First-principles data

With r2SCAN, we obtain for the Ti-V-Ga compound Ti2VGa (P-6m2, no. 187) a theoretical bandgap of 0.0 eV.

Calculations on NbCrPt5 (P4/nmm) with r2SCAN yield a theoretical bandgap of 0.0 eV.

Calculations on melilite-type MgO7Si2Sr2 with HSE06 yield a theoretical bandgap of 6.3 eV. When MgO7Si2Sr2 (P-421m) is measured, the optical gap is 7.29 eV (powder, 10 K, host exciton peak in synchrotron VUV excitation spectrum).

With r2SCAN, we obtain for the Y-V-Co compound YVCo3 (Fm-3m, no. 225) a theoretical bandgap of 0.0 eV.

With r²SCAN+U, we obtain for the manganese tungsten oxide Mn2WO5 (P-1, no. 2) a theoretical bandgap of 2.2 eV.

With r²SCAN+rVV10, we obtain for AlLaS5Si (C2/c, no. 15) a theoretical bandgap of 2.7 eV.

Calculations on AgRuO(PO4) (C2/c) with HSE06+D3 yield a theoretical bandgap of 1.8 eV.

Calculations on the gallium niobium oxide Ga2NbO5 (Cc, no. 9) with HSE06 yield a theoretical bandgap of 3.6 eV.